{"compound": "TiCrN2", "space_group": "P4/mmm, no. 123", "system": "m/n superlattice, m = 1, n = 1", "method": "DFT (PBE)", "net magnetic moment μ [μB/atom]": 0.60}
{"compound": "Cu4CoNiSn2", "space_group": "C2/m, no. 12", "system": "m/n superlattice, m = 2, n = 2", "method": "DFT-LDA", "remark": "doubtful", "net magnetic moment μ [μB/atom]": 0.00}
{"compound": "MnNiSi", "space_group": "P63/mmc", "method": "DFT (PBEsol)", "net magnetic moment μ [μB/atom]": 0.78, "experiment": "MnNiSi (Pnma): net moment = 0.873 μB/atom"}
{"compound": "VTeSe", "system": "isolated sheet, bilayer, parallel stacking, Se over Te", "method": "PBE+D3(BJ)", "net magnetic moment μ [μB/atom]": 0.31}
{"compound": "VSSe", "system": "isolated sheet, bilayer, parallel stacking, Se over V", "method": "LDA (VWN)", "net magnetic moment μ [μB/atom]": 0.00}
{"compound": "Co3SiGe", "space_group": "P3m1, no. 156", "system": "m/n superlattice, m = 2, n = 2", "method": "DFT (PBEsol)", "net magnetic moment μ [μB/atom]": 0.29}
{"compound": "Mn2Cu2Cd2AlIn", "space_group": "P4mm, no. 99", "system": "m/n superlattice, m = 2, n = 2", "method": "DFT (PBEsol)", "remark": "doubtful: differences from other cells or methods may come from unequal k-meshes, smearings or other settings", "net magnetic moment μ [μB/atom]": 0.72}
{"compound": "MoVS2Se2", "space_group": "P3m1, no. 156", "method": "r2SCAN meta-GGA", "net magnetic moment μ [μB/atom]": 0.16}
{"compound": "CoI2 (cobalt(II) iodide)", "system": "isolated sheet, bilayer, 0° twist, I over deeper-lying I", "method": "rev-vdW-DF2", "net magnetic moment μ [μB/atom]": 0.33}
{"compound": "Co2NiPtCu4", "space_group": "P4mm, no. 99", "system": "m/n superlattice, m = 1, n = 1", "method": "DFT (PBE)", "net magnetic moment μ [μB/atom]": 0.50}
{"compound": "FeMo", "space_group": "P4/nmm, no. 129", "system": "m/n superlattice, m = 2, n = 2", "method": "DFT (PBE)", "remark": "not the ground state", "net magnetic moment μ [μB/atom]": 1.05}
{"compound": "tetrataenite (NiFe)", "method": "MS2", "net magnetic moment μ [μB/atom]": 1.70, "experiment": "Fe0.5Ni0.5 (alloy, Fm-3m): saturation moment per atom = 1.65 μB (magnetisation)"}